Simulation summary

PBEsol gives AlTi4N3 (space group P63/mmc) a cell volume per atom of 11 Å³ per atom. Measurements on it find a volume of 11.33 Å³/atom (diffraction).
r2SCANh gives Ca3Ga2As2S2 (space group R-3m) a cell volume per atom of 23 Å³ per atom.
r2SCAN+rVV10 gives Nb2WO8 (space group Pmmn) a cell volume per atom of 14 Å³ per atom.
r2SCAN gives Ca3MgSnTe5 (space group P3m1) a cell volume per atom of 31 Å³ per atom.
r2SCAN+rVV10 gives Y2Sc2C3 (space group I213) a cell volume per atom of 16 Å³ per atom.
r2SCAN+rVV10 predicts that Hg3ZnTe4 (space group P-43m) has a cell volume per atom of 33 Å³ per atom.
r2SCAN predicts that Zn19Hf11Zr8TaN40 (space group Cm) has a cell volume per atom of 12 Å³ per atom.
r2SCAN predicts that GeSi2O6 (space group Pnma) has a cell volume per atom of 9 Å³ per atom.